According to hybrid DFT (HSE06), trigonal Ba₃Mg₂Cu₂Bi₄ in P3̄m1 has a calculated Eg of 0.53 eV.
According to mBJ, Si3GeC6 in Cm (+2.4% uniaxial strain along [100]) has a calculated Eg (direct) of 1.651 eV.
At the MACE-MPA-0 (machine-learned potential) level, Sc2AgZn in Pmma (+1% biaxial strain in the (001) plane) shows an energy relative to the unstrained structure of 1.685 meV atom⁻¹ and an average of the two in-plane principal stresses (tension taken as positive) of 1.350 GPa.
According to DFT (r2SCAN), Na2TlNbO4 in I-42m has a calculated Eg of 3.87 eV.
At the PET-OMat-S (machine-learned potential) level, cubic LiNbCoAl in F4̄3m (-0.8% [110] uniaxial strain) shows an energy relative to the unstrained structure of 0.649 meV atom⁻¹ and a σ (uniaxial, tension positive) of -1.892 GPa.
At the DFT-PBEsol level, Zr2PtNi3In2 in P-4m2 shows a bulk modulus B0 of 163 GPa.
At the EV93 level, monoclinic BaSr₂Mg₃O₆ in C2 ([100], [010] shear strain component = +1.5%) shows an electron band mass of 0.44 m₀.
According to PET-OMat-S (machine-learned potential), rhombohedral Sr₂PtAl in R3m ((0001)-plane biaxial strain: +1.2%) has an energy relative to the unstrained structure of 2.481 meV atom⁻¹ and an average of the two in-plane principal stresses (tension taken as positive) of 0.929 GPa.
At the DFT (r2SCAN) level, cubic Mn₂CoGe in F4̄3m (remark: doubtful: the run may have ended in a false, metastable or unconverged electronic or spin state) shows an average DOS within approximately ±0.2 eV of the Fermi level of 0.440 states/eV per atom, a mean magnitude of the group velocity on the Fermi surface of 4.307 10⁵ m/s, a spin polarization around the Fermi energy of -16.42 % and a maximum local spin moment of 3.853 Bohr magnetons.
At the hybrid DFT (HSE06) level, tetragonal TaRu₂RhAl₂ in P4mm shows an average DOS within approximately ±0.2 eV of the Fermi level of 0.213 states/eV per atom.
According to DFT (r2SCAN), Ni3Co4Al in P4/mmm (on the lattice of Ti3Co4Al) has an average nearest-neighbor distance of 2.541 angstrom and an average Ni-site bond length (8 nearest neighbors) of 2.546 angstrom.
According to r2SCAN+D3(BJ), C40H24S2 in P-1 (at 3 GPa) (remark: doubtful: the cell isn't fully relaxed) has a volume of 8.7 Å³/atom. In the lab, C40H24S2 (P-1) at ambient pressure shows a volume of 10.57 Å³/atom (200 K, diffraction).